DFT results

[DFT (PBEsol)] C15 Ir₂Nd: formation energy = -0.67 eV per atom [lab value: formation enthalpy -203 kJ/mol (give or take 0.016, by direct synthesis calorimetry)]
[hybrid DFT (HSE06)] ordered PbHf₀.₁₂₅Ti₀.₈₇₅O₃ in Pm3̄m: calculated energy gap = 2.80 eV
[DFT (r2SCAN)] Rb2Ti4O9 in C2/m: electronic contribution to the dielectric constant = 4.10, frequency of the softest optical mode at the Brillouin-zone center = 58 1/cm, highest phonon frequency at Γ with the non-analytical term correction = 941 1/cm, mean infrared-active phonon frequency = 150 1/cm
[r2SCAN+rVV10] beta-ditantalum nitride(112̄1) surface: work function = 4.26 eV